Calculated properties

Formula	Symmetry	Case	Method	Remark	Result	measured
(100)-oriented tetragonal TmFe2Si2 surface	I4/mmm	film 3.9 angstroms in thickness	r²SCAN	-	spin polarization near the Fermi level -52.18 %; largest local spin magnetic moment μ_spin 2.402 μ_B	-
monoclinic InB5P3As3	Cm	neutral In-on-As antisite defect (In(As)) (next to 2 B), 36-atom supercell	r²SCAN	-	maximum host-atom displacement 0.272 angstrom	-
tetragonal ordered GaAs0.8Sb0.2	I-4m2	-	HSE06	-	calculated lowest direct bandgap 0.920 eV	-
monoclinic ordered CdSe0.6Te0.4	Cm	substitutional P impurity at the Te site (P(Te)) (site 1 of 2), substituted fraction x = 1/6	HSE06	-	calculated energy separation between the highest filled and lowest empty states 0.000 eV	-
monoclinic AlBiSe	P21/m	two-dimensional (2D) nanosheet, 1-layer-thick film	HSE06+D3	-	calculated lowest direct bandgap 1.670 eV	-
tetragonal Li2PbGeSe4	I-42m	-	optPBE-vdW	-	directional harmonic mean hole mass ⟨1/m_h*⟩⁻¹ 0.561 m_e	-
monoclinic BaRuO4F	C2/m	-	r²SCAN	-	largest local spin magnetic moment μ_spin 0.451 μ_B	-
monoclinic In5GaAl4P6Sb4	Cm	-	PET-OMat-S (machine-learned potential)	-	longitudinal wave speed c_L in a polycrystal 4.531 km/s; S-wave velocity of the polycrystalline material 2.491 km/s; Debye temperature from elastic wave velocities 275.1 K	-
w-InN	-	-	r2SCANh	-	calculated maximum gap around the Fermi energy 0.643 eV; calculated energy separation between the highest filled and lowest empty states 0.643 eV	band gap 0.7 eV (wurtzite, 298 K, approximate)
Ta7Mo	P2/m	Ti substituting for Ta (site 2 of 4), 1 in 28	PBEsol	-	electronic density of states near the Fermi level (within about 0.4 eV) 1.224 states/eV per atom	-
(110)-oriented tetragonal Sr3PbTe4 surface	P4/mmm	film 16.4 angstroms in thickness	vdW-DF2	-	electron affinity 3.5 eV	-
Hf2GeSiO8	Cmm2	Zr substituting for Hf (site 1 of 2), 1 in 8	PBEsol	-	unit cell dimension a 6.431 angstrom; b lattice parameter 6.472 angstrom; lattice parameter c 6.055 angstrom; mean dopant–neighbour distance over the 6 closest atoms 2.074 angstrom; volumetric strain based on volume per atom 0.127 %	-
tetragonal GdCu2Ge2	I4/mmm	-	PET-OMat-S (machine-learned potential)	-	B_0 96 GPa	-
triclinic Y6BiP2Te3	P-1	neutral H interstitial (H(i)), 36-atom supercell	r2SCAN+SOC	-	electronic density of states near the Fermi level (within about 0.4 eV) 0.299 states/eV per atom	-
orthorhombic MgCd5Y3Ag3	Imm2	-	HSE06	-	electronic density of states near the Fermi level (within about 0.4 eV) 0.359 states/eV per atom; energy of mixing ΔE_mix (reference states: Mg2YAg and Cd2YAg, both in space group F-43m) 4.730 meV/atom	-
tetragonal Fe5GaP	P4/mmm	neutral Ga-on-P antisite defect (Ga(P)), 28-atom cell, μ_i = μ_i(pure element)	HSE06	doubtful: it includes the strain energy of another functional's geometry	formation enthalpy 2.0 eV	-
H2NiSeO5	C2/c	-	HSE06	-	calculated maximum gap around the Fermi energy 4.826 eV; calculated energy separation between the highest filled and lowest empty states 4.826 eV; largest local spin magnetic moment μ_spin 1.750 μ_B	-
(100)-oriented tetragonal LaVO4 surface	P4/nbm	film 5.7 angstroms in thickness	r²SCAN	-	calculated band gap 3.6 eV	bulk LaVO4 (monoclinic monazite, P21/c): band gap 3.5 eV (powder)
rhombohedral HfZr3WC5	R3m	-	r²SCAN	-	unit cell dimension a 3.263 angstrom; lattice parameter c 40.03 angstrom	-
orthorhombic YCoSn	Pnma	-	PBEsol	-	electronic density of states near the Fermi level (within about 0.4 eV) 0.767 states/eV per atom	-
Cd4ZnHgTe6	P1	-	Stillinger-Weber (force field)	-	S-wave velocity of the polycrystalline material 1.758 km/s; Debye temperature from elastic wave velocities 182.7 K	-
YPt3As	I4mm	-	r²SCAN	-	electronic density of states near the Fermi level (within about 0.2 eV) 0.396 states/eV per atom	-
Cu4Bi4Hf2O8SeS3	Amm2	-	r²SCAN	-	enthalpy of formation -1.6 eV/atom	-
orthorhombic V5Ga3	Fmmm	-	PBEsol	-	electronic density of states near the Fermi level (within about 0.4 eV) 0.676 states/eV per atom	-